Calculated properties

Formula & Symmetry & Case & Method & Remark & Result & lab value \\
\hline
K5Cd2As3 & I4/mmm, No. 139 & - & HSE06 hybrid DFT & - & computed band gap 0.19 eV & - \\
ordered Hf0.5Zr0.5O2 & I-4m2, No. 119 & - & PBE0@PBE & - & computed band gap 6.75 eV & - \\
BaAu4Bi2 & R-3m, No. 166 & -2% isotropic strain within the (0001) plane & PET-MAD-S 1.6 (machine-learned potential) & doubtful: it relaxed to a cell whose proportions differ from the given one's by over 8% & energy relative to the unstrained structure 5.875 meV atom⁻¹; mean in-plane stress σ∥ (positive = tensile) -1.645 GPa & - \\
ordered W0.5Mo0.5Te2 & - & two-dimensional crystal, -1% in-plane biaxial strain & DFT (PBEsol) & - & avg. NN distance rNN 2.702 Å; z_max − z_min of the atomic positions 3.646 Å; d_min(Te–first shell) 2.701 Å; longest Te bond length in the first coordination shell 2.707 Å & - \\
KNbO3 & Amm2 & started as Amm2 & WC & doubtful: it includes the strain energy of another functional's geometry & formation energy from the elements -2.61 eV per atom & formation enthalpy = -1336 kJ/mol (orthorhombic perovskite, powder, 298 K, oxide melt solution calorimetry with thermochemical cycle) \\
Ga2AlN3 & R3 & - & DFT (PBEsol) & - & direction-averaged hole mass mh (harmonic mean) 0.517 m_0 & - \\
TiSnS2Se2 & P3m1, No. 156 & -2% isotropic strain within the (0001) plane & MACE-MPA-0+D3(BJ) (machine-learned potential) & - & mean atomic volume 21.5 Å³ per atom & - \\
Ti2Nb3MoN6 & Cm & - & WC & doubtful: it includes the strain energy of another functional's geometry & formation energy from the elements -1.51 eV per atom & - \\
RbK5NiBi5 & Pmmn, No. 59 & - & DFT (PBE) & - & formation energy from the elements -0.28 eV per atom & - \\
Ba4PbSn5O15 & P4/mmm & - & LAK & - & computed smallest valence-to-conduction band gap at the same k-point 2.581 eV & - \\
TiVFe2 & P4/mmm, No. 123 & +2% isotropic strain within the (001) plane & MACE-MPA-0 (machine-learned potential) & - & energy relative to the unstrained structure 7.860 meV atom⁻¹; mean in-plane stress σ∥ (positive = tensile) 5.095 GPa & - \\
ZrTeSe & P3m1 & - & PBE+D3(BJ) & - & density 6.280 g/cm3; avg. NN distance rNN 2.745 Å; lattice parameter a 3.791 Å; cell parameter along the c axis 6.325 Å; mean bond length between the Zr site and its 6 nearest neighbours 2.783 Å & - \\
Co4NiSi10 & Immm & +1.6% biaxial strain in the (001) plane, other dimensions held & r2SCAN meta-GGA & - & N(E) within ~0.4 eV of EF 0.284 states/eV per atom; energy relative to the unstrained structure 8.440 meV atom⁻¹; mean in-plane stress σ∥ (positive = tensile) 6.574 GPa & - \\
LaNi2B2C & I4/mmm, No. 139 & - & WC & - & N(E) within ~0.2 eV of EF 0.389 states/eV per atom & - \\
MoOs2Al & Fm-3m, No. 225 & - & DFT (PBEsol) & - & lowest optical phonon frequency at Γ (imaginary shown as negative) 177.5 1/cm & - \\
InGaAlAs3 & Imm2, No. 44 & - & PBEsol+D3(BJ) & - & effective mass of electrons 0.04 m_0 & - \\
ZrSn4S10 & P-3m1, No. 164 & -0.8% isotropic strain within the (0001) plane & PBE+D3(BJ) & - & lattice parameter a 3.631 Å; cell parameter along the c axis 29.08 Å; density 4.434 g/cm3; avg. NN distance rNN 2.569 Å; d_min(Zr–first shell) 2.557 Å; longest Zr bond length in the first coordination shell 2.557 Å & - \\
rhombohedral Ba2BiTaO6 & - & - & MACE-MPA-0+D3(BJ) (machine-learned potential) & - & ΔE relative to C2/m 0.31 meV atom⁻¹ & - \\
BaCaRe2H18 & P-3m1, No. 164 & +3.6% [0001] uniaxial strain, lateral dimensions fixed & HSE06 hybrid DFT & - & computed band gap 4.74 eV & - \\
HfSiO4 & I-4m2 & on the lattice of HfTiO4 & GW (G0W0@PBE) & - & computed smallest valence-to-conduction band gap at the same k-point 5.378 eV & - \\
ordered BeSe0.5S0.5 & P-4m2, No. 115 & - & DFT (PBE) & - & computed smallest valence-to-conduction band gap at the same k-point 2.754 eV & - \\
MgSb2 & P2_1/m, No. 11 & - & DFT (PBEsol) & - & lattice parameter a 4.579 Å; cell length b 4.033 Å; cell parameter along the c axis 8.442 Å; density 5.713 g/cm3; avg. NN distance rNN 2.929 Å; lattice parameter β (conventional cell) 93.06 degrees & - \\
PbGeO4 & Cmmm & - & HSE06 hybrid DFT & - & computed band gap 0.42 eV & - \\
In4Ga4P5As3 & P1, No. 1 & - & DFT-LDA & doubtful: it includes the strain energy of another functional's geometry & energy per atom referenced to the Cm-ordered phase with 50% unlike pairs -1.992 meV atom⁻¹ & - \\
GaAl2P3 & I-4m2 & +2% biaxial strain in the (100) plane, other dimensions held & DFT (PBEsol) & - & static dielectric constant 11.6 & - \\
Cd2MnO3 & Immm, No. 71 & - & r2SCAN meta-GGA & - & largest local spin magnetic moment μ_spin 4.520 μ_B & - \\
AgMnF5 & Immm, No. 71 & - & PBE+U & - & mean atomic volume 15.0 Å³ per atom & - \\
HfPtS4 & P2/m, No. 10 & - & rVV10 & - & lowest optical phonon frequency at Γ (imaginary shown as negative) -69.35 1/cm & - \\
CuAlAsI & R3m & on the lattice of CuAlAsBr & PBE+D3(BJ) & - & avg. NN distance rNN 2.483 Å; mean bond length between the I site and its 3 nearest neighbours 2.808 Å & - \\
GeS & - & two-dimensional crystal, in-plane uniaxial ε = +0.8%, ⊥ shortest lattice translation & DFT (PBEsol) & doubtful & cell length b 4.041 Å & - \\
Ti8Si5Ge3 & Pm & - & DFT (PBE) & - & lattice parameter a 7.449 Å; cell length b 3.531 Å; cell parameter along the c axis 9.649 Å; density 4.942 g/cm3; avg. NN distance rNN 2.592 Å; lattice parameter β (conventional cell) 101.1 degrees & - \\
W2S3Se & Cm & at 3 GPa & PBE+D3(BJ) & - & longest W bond length in the first coordination shell 2.520 Å; volume change -4.712 % & - \\